Simulation summary

vdW-DF2 predicts that a (110) slab of Pd3AuZn4 (#123) (t_film = 10.2 Å) has a WF of 4.41 eV. WC predicts that Cd3Zn2Se5 (#8) has a cell volume per atom of 26.1 Å^3/atom. LDA predicts that aluminum substituting for gallium (Al_Ga) (site 1 of 2) in ScInGaN3 (#12) (1 out of 4) has a calculated widest DOS gap near the Fermi level EF of 1.583 eV and a calculated electronic gap between occupied and empty levels of 1.583 eV. HSE06 predicts that the (10-11) surface of HfV6Sn6 (P6/mmm) (12.4 Å film) has a D(E) averaged from about 0.2 eV below to about 0.2 eV above EF of 0.336 states/eV per atom. HSE03 gives Ta2Pd18InGa3 (#139) (remark: doubtful: it includes the strain energy of another functional's geometry) an enthalpy of mixing ΔH_mix from the I4/mmm end members TaPd9Ga2 and TaPd9In2 of 3.027 meV per atom. HSE06 gives Y3Ag2Si4 (#12) a calculated energy gap of 0.00 eV. PBEsol predicts that a (100) slab of Cs2PbCl2At2 (#139) (t_film = 11.3 Å) has a valence band maximum below the vacuum level of 5.26 eV. PBEsol gives a neutral ruthenium-on-tantalum antisite defect (Ru_Ta) in TaRuP (#62) (24 atoms per supercell) a D(E) averaged from about 0.4 eV below to about 0.4 eV above EF of 0.398 states/eV per atom. PBEsol+DMFT gives Ni substituting for Zn in chalcopyrite ZnSnAs2 (I-42d) (1 in 8) a max. long-lived d moment (PM state) of 0.291 μB and a largest instantaneous d-shell magnetic moment of 0.974 μB. SevenNet-l3i5 (machine-learned potential) predicts that a neutral vacancy on the oxygen sublattice (V_O) (next to 1 Ge and 2 Si) in SiGeO4 (#65) (relative to the pure elements, supercell of 24 atoms) has a formation energy E_f of 4.38 eV. N12 predicts that chromium substituting for niobium (Cr_Nb) in tetragonal perovskite potassium niobate (doped with 16.7% chromium) has a net magnetic moment of the simulation cell (spin only) of 1.001 μB and a largest local magnetic moment (spin contribution) of 0.855 μB. r²SCAN+SOC gives Ti2RhPtCu2Al2 (#115) a cell volume per atom of 14.0 Å^3/atom. HSE06 gives RbCuC2 (P4/mmm) a cell parameter a of 4.567 Å, a lattice constant c of 4.960 Å, a density of 2.777 g/cm³, an average nearest-neighbor distance ⟨dNN⟩ of 1.908 Å and a shortest interatomic distance of 1.242 Å. In experiments on RbCuC2 (P4/mmm), a = 4.465 Å (X-ray powder diffraction). PBEsol gives aluminum substituting for tin (Al_Sn) (site 3 of 3) in Pb5Sn3S4Se4 (#25) (1 out of 6) an energy of substitution of 0.15 eV. PBEsol+DMFT gives CoNi2Cu (#139) a max. long-lived d moment (PM state) of 1.330 μB, a largest instantaneous d-shell magnetic moment of 1.738 μB and a mass enhancement factor of 3.157. r2SCAN predicts that Ti2MoCo (#225) has a D(E) averaged from about 0.4 eV below to about 0.4 eV above EF of 0.892 states/eV per atom. PBEsol predicts that platinum substituting for manganese (Pt_Mn) in Ca2MnSbO6 (#11) (1 out of 4) (remark: not the ground state) has an energy of substitution of 3.86 eV. LDA gives MgAlInSnO6 (R3) a ΔHf of -2.51 eV atom⁻¹. LDA gives Sc6IrAg5 (#71) a D(E) averaged from about 0.4 eV below to about 0.4 eV above EF of 0.859 states/eV per atom. r2SCAN gives a (10-11) film of Mn3Sn2 (around 9 Å in thickness) (remark: not the ground state; doubtful: the result may owe much to the strain of another method's geometry) a net magnetization of 1.69 μB per atom. LDA gives germanium substituting for carbon (Ge_C) in cadmium cyanamide (#166) (1 out of 16) a calculated widest DOS gap near the Fermi level EF of 1.695 eV and a calculated electronic gap between occupied and empty levels of 1.695 eV. r2SCAN gives a (110) slab of Zr2NbBi (#123) (t_film = 15.5 Å) a calculated energy gap of 0.00 eV. r2SCAN gives a (11-20) slab of Nb2CSi (#194) (t_film = 8.0 Å) an average nearest-neighbor distance ⟨dNN⟩ of 2.243 Å, a slab thickness between the outermost nuclei of 6.379 Å and a shortest interatomic distance of 2.080 Å. r2SCAN predicts that Lu2Cu2In (P4/mbm) has a D(E) averaged from about 0.2 eV below to about 0.2 eV above EF of 0.654 states/eV per atom. rev-vdW-DF2 gives a (100) slab of CaAg3In (#107) (t_film = 8.2 Å) (remark: doubtful: it includes the strain energy of another functional's geometry) a γ_surf of 0.82 J/m^2. PBEsol gives a (110) film of Ba2AuP (about 8 Å thick (on the ordered crystal's own axes), with Bi for the outermost P) a thickness d from the bottommost to the topmost atom of 6.024 Å and a dNN between a substituted site and the rest of the film of 3.415 Å. r2SCAN predicts that sulfur substituting for iodine (S_I) in a sheet of Ca2MnI6 (1 out of 24) (remark: doubtful) has an EA of 5.71 eV. LDA gives Mn2Fe3Al3 (#71) a D(E) averaged from about 0.2 eV below to about 0.2 eV above EF of 0.663 states/eV per atom. r2SCAN predicts that Sr2Pd4InAs3 (#21) has a cell parameter a of 6.199 Å, a unit cell dimension b of 6.200 Å and a lattice constant c of 10.71 Å. LDA predicts that a (001) slab of cadmium telluride (#61) (t_film = 8.0 Å) has a valence band maximum below the vacuum level of 5.67 eV. Experimentally, CdTe (F-43m) has an ionisation energy of 5.8 eV. evGW0@r²SCAN predicts that wolframite InTaO4 (P2/c) has a calculated energy gap of 5.62 eV. PBEsol predicts that a (001) film of MgZrSn (~8 Å thick, indexed on the ordered crystal's axes) has a cell parameter a of 4.095 Å, an average nearest-neighbor distance ⟨dNN⟩ of 2.897 Å and a thickness d from the bottommost to the topmost atom of 5.367 Å.